Computed values

orthorhombic ditantalum pentoxide [#65] by SevenNet-l3i5 (machine-learned potential) -> V/N 14.2 Å^3/atom [measured: Ta2O5 (Pmmm): volume 12.73 Å³/atom (diffraction)]
orthorhombic La₂Pt₄ZnAg₃ [#21], (100) biaxial strain, ε = +2% by PBEsol -> V/N 20.2 Å^3/atom
VP2 [C2/m], +0.8% uniaxial strain along [001] by PET-MAD-S 1.6 (machine-learned potential) -> V/N 13.6 Å^3/atom
zircon-type hafnium(IV) silicate, at a pressure of 15 GPa by WC -> V/N 10.1 Å^3/atom [measured: HfSiO4 (I41/amd) at ambient pressure: volume 10.73 Å³/atom (diffraction)]